First-principles data

compound & symmetry & system & theory & remark & result & experiment \\
\hline
ordered IrSbTe$_{0.25}$S$_{0.75}$ & R3 & same cell size and shape as Ir$_{4}$Bi$_{4}$TeS$_{3}$ & LDA & - & calculated E$_{g}$ 0.8 eV & - \\
CuSrSF & P4/nmm & uniaxial [001] strain of -2.4% & HSE06 & - & calculated smallest direct gap 2.903 eV; optical transition energy (median) 7.732 eV; total energy per atom referenced to zero strain 2.315 meV per atom; uniaxial stress σ (positive in tension) -1.580 GPa & unstrained CuSrSF (P4/nmm): band gap 3.1 eV \\
post-aragonite CaCO$_{3}$ & - & - & rSCAN & doubtful & harmonic mean of the directional hole effective masses 1.409 m_0 & - \\
Ni$_{3}$Pt$_{3}$Co$_{2}$ & Pm & - & PBEsol & - & average DOS within approximately ±0.2 eV of the Fermi level 1.091 states/eV per atom; near-E$_{F}$ spin polarization -60.45 %; largest local spin magnetic moment μ$_{spin}$ 1.900 μ_B & - \\
SnBrI & Pnma & (001) in-plane biaxial strain of +0.5% & evGW0@PBEsol & - & calculated smallest direct gap 3.413 eV & - \\
Cr3Si-type PtNb$_{3}$ & - & - & PBEsol+SOC & - & average DOS within approximately ±0.2 eV of the Fermi level 1.279 states/eV per atom & - \\
SnGd$_{2}$LaO & P4/mmm & - & SevenNet-0 (machine-learned potential) & not the ground state & atomic volume 24 Å³/atom & - \\
Ga$_{4}$Rh$_{2}$Mn & P4/mmm & - & HSE06 & - & E$_{f}$ -0.6 eV per atom & - \\
ZnLi$_{2}$GeSe$_{4}$ & Pmn2$_{1}$ & - & PBEsol & - & atomic volume 23 Å³/atom & ZnLi2GeSe4 (Pc): volume 23.15 Å³/atom (296 K, diffraction) \\
Zn$_{2}$Cr$_{4}$CP & P$\bar{3}$m1 & - & PBEsol & - & calculated E$_{g}$ 0.0 eV & - \\
ReTiV$_{2}$S$_{8}$ & Pmm2 & - & PBEsol+DMFT & - & maximum dynamically screened moment of a d shell in the paramagnetic state 0.658 μ_B; largest instantaneous d-shell magnetic moment 1.835 μ_B; ratio of the quasiparticle effective mass to the band mass 1.546 & - \\
Ni$_{4}$PdCoPt$_{2}$Si$_{4}$ & Amm2 & (001) in-plane biaxial strain of -0.5% & PBEsol & - & average DOS within approximately ±0.4 eV of the Fermi level 0.346 states/eV per atom; total energy per atom referenced to zero strain 0.607 meV per atom; mean in-plane stress (negative in compression) -1.659 GPa & - \\
V$_{2}$GaScO$_{8}$ & P$\bar{1}$ & - & PET-OMAD-S (machine-learned potential) & - & modulus of rigidity (Hill average) 57.49 GPa; Young's modulus (Voigt–Reuss–Hill average) 149.9 GPa; Voigt-Reuss-Hill Poisson ratio ν$_{VRH}$ 0.303; longitudinal sound speed in the polycrystalline material 6.579 km/s; aggregate shear-wave velocity V$_{S}$ 3.494 km/s; θ$_{D}$ from elastic constants 537.4 K & - \\
CuSrSeF & P4/nmm & (001) in-plane biaxial strain of -0.75% & LDA & - & harmonic mean of the directional hole effective masses 0.566 m_0 & - \\
Al$_{4}$Ti & I4/m & - & PET-MAD-S 1.6 (machine-learned potential) & - & atomic volume 16 Å³/atom & - \\
W$_{3}$Zr & Immm & - & PBEsol & without LO-TO splitting & highest phonon wavenumber at q = 0 (without LO–TO splitting) 265 1/cm & - \\
Ti$_{2}$ZrPb$_{3}$O$_{9}$ & P4/mmm & P = 6 GPa & rSCAN & - & calculated smallest direct gap 1.938 eV & - \\
MoLiRbO$_{4}$ & P31c & (0001) in-plane biaxial strain of +0.5% & MACE-MPA-0+D3(BJ) (machine-learned potential) & - & total energy per atom referenced to zero strain 0.166 meV per atom; mean in-plane stress (negative in compression) 0.290 GPa & - \\
HfN & P6$_{3}$/mmc & uniaxial [0001] strain of -2.25% & HISS & - & average DOS within approximately ±0.2 eV of the Fermi level 0.176 states/eV per atom; total energy per atom referenced to zero strain 11.24 meV per atom; uniaxial stress σ (positive in tension) -14.28 GPa & - \\
GaIrFe$_{6}$ & R$\bar{3}$m & - & PBEsol & - & compression modulus 205 GPa & - \\
GaSeO & P1 & - & PBEsol & doubtful: the k-mesh, or the interpolation on it, may be too coarse & compression modulus 61 GPa & - \\
Au3AgBi2In2 & Pmmm & - & HSE06 & - & average DOS within approximately ±0.4 eV of the Fermi level 0.337 states/eV per atom & - \\
C$_{8}$H$_{32}$B$_{6}$CrO$_{2}$ & P2$_{1}$/c & P = 6 GPa & optB88-vdW & not the ground state; doubtful: the run may have ended in a false, metastable or unconverged electronic or spin state & net magnetic moment μ 0.0 μ_B/atom & - \\
Au$_{7}$Ru & I4/mmm & - & SevenNet-0 (machine-learned potential) & doubtful & θ$_{D}$ from elastic constants 113.7 K & - \\